Computed values

MgO (space group I41md, tetragonal); r²SCAN+U; ρ_calc: 3.48 g/cm^3 [lab value: MgO (halite structure, Fm-3m): density 3.581 g/cm³ (calculated from X-ray cell)]
MgNiP (space group Pnma, orthorhombic); DFT (PBE); volume: 13.8 Å³ per atom
Rb2NiMnCl6 (space group P4/mmm, tetragonal); r²SCAN+U+rVV10; magnetic moment: 0.00 μ_B/atom
ErHTe (space group P63/mmc); DFT (PBE) (remark: 4f moments left out); magnetic moment: 0.00 μ_B/atom
NaSr4Sb3O12 (space group P21/c, monoclinic); G0W0 with spin-orbit coupling; calculated E_gap: 4.80 eV
HfTi3Ge (space group I4/mmm, tetragonal); r2SCAN meta-GGA; volume: 17.7 Å³ per atom
EuSi(PO4)2 (space group P-4, tetragonal); r2SCAN meta-GGA; volume: 14.4 Å³ per atom
LaCrGe3 (space group P63/mmc, hexagonal); DFT (PBE); largest local moment: 1.45 Bohr magnetons; saturation magnetization: 0.15 T; absolute value of the spin polarization at E_F: 63 %; lowest energy among non-FM spin configurations, referenced to FM: 5 meV per magnetic atom [lab value: ordered moment 1.22 μB (for Cr, by neutron diffraction), saturation moment per atom 0.25 μB (hexagonal)]
Y4Ge2BrCl3 (space group P3m1, trigonal); HSEsol; formation energy: -1.81 eV per atom
Tl2Au2ThTe4 (space group C2/m, monoclinic); r²SCAN+rVV10; formation energy: -0.63 eV per atom
Be6Fe2O9 (space group Cm, monoclinic); r²SCAN+U; formation energy: -2.48 eV per atom
LaCu5P3 (space group Cmcm); r2SCAN meta-GGA; volume: 14.9 Å³ per atom